First-principles data

## Y6Ga2N (Fm-3m)
GGA-PBEsol results
Poisson's ratio from the Hill-averaged bulk and shear moduli: 0.225
longitudinal sound velocity v_l (polycrystalline): 4.831 km s⁻¹
polycrystalline shear wave velocity: 2.877 km s⁻¹
θ_D^el: 332.7 K

## SrAg5 (F-43m)
HSE results
Poisson's ratio from the Hill-averaged bulk and shear moduli: 0.396
longitudinal sound velocity v_l (polycrystalline): 3.085 km s⁻¹
polycrystalline shear wave velocity: 1.280 km s⁻¹
θ_D^el: 154.9 K

## double perovskite Cs₂KInF₆
r²SCAN results
Poisson's ratio from the Hill-averaged bulk and shear moduli: 0.291
longitudinal sound velocity v_l (polycrystalline): 3.727 km s⁻¹
polycrystalline shear wave velocity: 2.025 km s⁻¹
θ_D^el: 248.3 K

## C15 TaV2 (Fd-3m)
LDA results
Poisson's ratio from the Hill-averaged bulk and shear moduli: 0.415
longitudinal sound velocity v_l (polycrystalline): 5.035 km s⁻¹
polycrystalline shear wave velocity: 1.915 km s⁻¹
θ_D^el: 266.8 K
lab value: Poisson's ratio = 0.375 (300 K, resonant ultrasound spectroscopy), Debye temperature = 295 K (polycrystal, from elastic constants, resonant ultrasound spectroscopy)